[DFT-PBEsol] karrooite (magnesium dititanate) (Cmcm, No. 63), (001) facet, 15.2 Å slab: valence band maximum below the vacuum level = 6.27 eV
[DFT-PBEsol] antimony, film with its surfaces parallel to the (11-20) planes, ca. 11 Å thick, outermost antimony exchanged for arsenic: valence band maximum below the vacuum level = 4.85 eV
[DFT (LDA)] SnGe3 (P3m1), (11-20) surface, 4.2 Å film, hydrogen-capped: valence band maximum below the vacuum level = 5.36 eV
[RPBE] tin silicide SnSi3 (Fmm2, No. 42), (010) facet, H-capped slab of thickness 19.2 Å: valence band maximum below the vacuum level = 4.18 eV
[rVV10] AlBN2, 2D sheet: valence band maximum below the vacuum level = 5.31 eV
[DFT-PBEsol] t-zirconium dioxide, (100) facet, 9.0 Å slab: valence band maximum below the vacuum level = 5.15 eV
[DFT (r2SCAN)] calcium silver arsenide CaAgAs (P63/mmc, No. 194), (11-20) facet, 4.4 Å slab: valence band maximum below the vacuum level = 4.13 eV
[DFT (LDA)] α-cristobalite SiO2 (P41212), (001) surface, 5.2 Å film: valence band maximum below the vacuum level = 8.02 eV; vs experiment: SiO2 (amorphous): ionisation energy = 9.4 eV
[r²SCAN+D3(BJ)] AuBr (P42/ncm), sheet, 3 layers: valence band maximum below the vacuum level = 5.49 eV
[PBE0] Sc2CSe (R3m, No. 160), (11-20) facet, 9.5 Å slab: valence band maximum below the vacuum level = 4.45 eV
[HSE06@PBE] wurtzite indium(III) phosphide, (11-20) facet, 8.4 Å slab: valence band maximum below the vacuum level = 5.77 eV; vs experiment: InP (phase not stated): ionisation energy = 5.69 eV (photothreshold)
[DFT-PBE] orthorhombic indium monosulfide, (001) facet, 7.9 Å slab: valence band maximum below the vacuum level = 5.53 eV
[rev-vdW-DF2] rhombohedral CrCl3 (R-3), sheet, 2 layers: valence band maximum below the vacuum level = 6.73 eV
[DFT-PBEsol] lutetium yttrium oxide LuYO3 (P3m1, No. 156), (11-20) facet, 5.4 Å slab: valence band maximum below the vacuum level = 3.94 eV
[SCAN] strontium arsenide Sr3As4 (Fdd2, No. 43), (010) facet, 8.9 Å slab: valence band maximum below the vacuum level = 3.40 eV
[r²SCAN+D3(BJ)] magnesium zinc chloride Mg2ZnCl6 (C2/m, No. 12), 2D sheet, 1L: valence band maximum below the vacuum level = 8.46 eV
[HSE06@PBE] monoclinic hafnia (P21/c, No. 14), (010) facet, 7.8 Å slab: valence band maximum below the vacuum level = 5.00 eV
[hybrid DFT (HSE06)] beta-tin(IV) nitride, (0001) facet, 8.6 Å slab: valence band maximum below the vacuum level = 6.45 eV; vs experiment: Sn3N4 (Fd-3m): ionisation energy = 5.9 eV (film)
[DFT-PBEsol] titania (P3121, No. 152), (10-11) facet, 3.9 Å slab: valence band maximum below the vacuum level = 7.47 eV; vs experiment: TiO2 (phase not stated): ionisation energy = 7.3 eV
[hybrid DFT (HSE06)] intermetallic CaMg2Bi2 (P-3m1, No. 164), (11-20) facet, 7.2 Å slab: valence band maximum below the vacuum level = 4.49 eV
[DFT (LDA)] SnBiSbTe4 (R3m, No. 160), 2D sheet, 2L: valence band maximum below the vacuum level = 5.06 eV
[r²SCAN+D4] lanthanum copper oxyselenide (P4/nmm, No. 129), (100) facet, 6.0 Å slab: valence band maximum below the vacuum level = 3.30 eV
[DFT-PBE] SnGeSi (P3m1, No. 156), (11-20) facet, H-capped slab of thickness 4.2 Å: valence band maximum below the vacuum level = 4.93 eV
[DFT-PBE] K2ClBr (R-3m), (11-20) surface, 4.5 Å film: valence band maximum below the vacuum level = 5.87 eV
[DFT-PBEsol] mercury zinc telluride HgZnTe2 (R3m, No. 160), (11-20) facet, 6.7 Å slab: valence band maximum below the vacuum level = 5.08 eV
[PBE0@PBE] Mo4SeS3Te4, sheet (remark: doubtful): valence band maximum below the vacuum level = 6.40 eV
[DFT-PBE] strontium calcium oxide SrCaO2 (P-6m2, No. 187), (11-20) facet, 8.5 Å slab: valence band maximum below the vacuum level = 2.29 eV
[DFT-PBEsol] Cs2ZrI6 (Fm-3m), (111) surface, 20.0 Å film: valence band maximum below the vacuum level = 5.55 eV
[DFT (LDA)] Hg2Zn2Se2TeS (R3m, No. 160), (11-20) facet, 4.3 Å slab: valence band maximum below the vacuum level = 5.76 eV
[vdW-DF-cx] CaH2O2 (P-3m1, No. 164), 2D sheet, 2L: valence band maximum below the vacuum level = 4.88 eV
[DFT-PBE] cerium dioxide (I41/amd, No. 141), (001) facet, 5.9 Å slab: valence band maximum below the vacuum level = 4.84 eV; vs experiment: CeO2 (Fm-3m): ionisation energy = 7.55 eV (film, (111) face, photoelectron spectroscopy)
[HSE06@PBE] orthorhombic barium hydride, (100) facet, 13.3 Å slab: valence band maximum below the vacuum level = 5.45 eV